Calculated properties

According to r²SCAN+rVV10, CsCdAlTe₃ [C222₁, orthorhombic] has a formation energy per atom of -0.8 eV atom⁻¹.
At the HSE06+D3 level, AgCu₂SbS₄ [I4̄, tetragonal] shows a formation energy per atom of -0.2 eV atom⁻¹.
At the DFT (r2SCAN) level, Pb2HfO4 [P42/mbc] shows a formation energy per atom of -2.3 eV atom⁻¹.
At the DFT (r2SCAN) level, BaNi2P4 [Cccm] shows a formation energy per atom of -0.7 eV atom⁻¹.
At the DFT (r2SCAN) level, GaSiAs [Imm2, orthorhombic] shows a formation energy per atom of -0.3 eV atom⁻¹.
According to DFT (r2SCAN), Sr₅In [Cmcm, orthorhombic] has a formation energy per atom of -0.2 eV atom⁻¹.
At the DFT-PBEsol level, V3IrAl2 [P6/mmm] shows a formation energy per atom of -0.3 eV atom⁻¹.
According to DFT (r2SCAN), HfRu2Si2 [I4/mmm] has a formation energy per atom of -0.8 eV atom⁻¹.
At the HSEsol level, tantalum(V) oxide (Ta₂O₅) [Fm3̄m, cubic] shows a formation energy per atom of -3.0 eV atom⁻¹. Measurements on Ta2O5 (phase not stated) find a formation enthalpy of -489 kcal/mol (298 K).
According to r²SCAN+rVV10, MgZnBe3Se3S2 [Cmc21] has a formation energy per atom of -1.1 eV atom⁻¹.
At the DFT (r2SCAN) level, potassium dithorium phosphate (KTh₂(PO₄)₃) [P2₁3, cubic] shows a formation energy per atom of -3.1 eV atom⁻¹.
According to DFT (r2SCAN), Zr2ZnN [P63/mmc] has a formation energy per atom of -1.1 eV atom⁻¹.
According to r²SCAN+D4, Bi₇Te₅ [P3̄m1, trigonal] has a formation energy per atom of -0.2 eV atom⁻¹.
At the r²SCAN+rVV10 level, pyrochlore yttrium digermanate shows a formation energy per atom of -2.9 eV atom⁻¹.
At the DFT (r2SCAN) level, Al3SbTe6 [P-31c] shows a formation energy per atom of -0.4 eV atom⁻¹.
At the HSE06+D3 level, CaSnTe2 [Cmcm] shows a formation energy per atom of -1.0 eV atom⁻¹.
According to r²SCAN+rVV10, Be₂V₂O₇ [P1̄, triclinic] has a formation energy per atom of -2.6 eV atom⁻¹.
At the DFT (r2SCAN) level, SrGeSF [R3̄m, rhombohedral] shows a formation energy per atom of -2.2 eV atom⁻¹.
At the DFT (r2SCAN) level, KBaNiUO₆ [P4/nmm, tetragonal] shows a formation energy per atom of -2.6 eV atom⁻¹.
According to DFT (r2SCAN), MgHf4Nb6Pb4C8 [P2/m] has a formation energy per atom of -0.6 eV atom⁻¹.
According to hybrid DFT (HSE06), copper indium disulfide (CuInS₂) [Cm, monoclinic] has a formation energy per atom of -0.6 eV atom⁻¹. In experiments on CuInS2 (I-42d), the formation enthalpy is -221.7 kJ/mol.
According to DFT (r2SCAN), Ti₈IrPt₇Ge₈ [Pm, monoclinic] has a formation energy per atom of -0.8 eV atom⁻¹.
According to DFT-PBEsol, Hf₂ZrPbB₅ [P6̄m2, hexagonal] has a formation energy per atom of -0.9 eV atom⁻¹.
According to DFT (r2SCAN), Pt₁₀Au₃Zn₉ [C2/m, monoclinic] has a formation energy per atom of -0.5 eV atom⁻¹.
At the r²SCAN+rVV10 level, LiPr₂BN₂Te₂ [C2, monoclinic] shows a formation energy per atom of -1.3 eV atom⁻¹.
According to PBE0, CsNaLiAlO3 [Ama2] has a formation energy per atom of -2.1 eV atom⁻¹.
According to DFT (r2SCAN), La(SeO₃)F [P2₁/c, monoclinic] has a formation energy per atom of -2.6 eV atom⁻¹.
At the vdW-DF-cx level, Sb(SeO3)F3 [C2/m] shows a formation energy per atom of -1.5 eV atom⁻¹.
At the DFT (r2SCAN) level, Ba₁₂Pd₂₃B [P3m1, trigonal] shows a formation energy per atom of -0.6 eV atom⁻¹.
According to PBE0, LaSbO₃ [Pnma, orthorhombic] has a formation energy per atom of -2.4 eV atom⁻¹.
At the hybrid DFT (HSE06) level, CdZn(NH₂)F₃ [Pmn2₁, orthorhombic] shows a formation energy per atom of -1.5 eV atom⁻¹.
At the r²SCAN+rVV10 level, NaFe2SbO4(SO4)2 [P-1] shows a formation energy per atom of -1.6 eV atom⁻¹.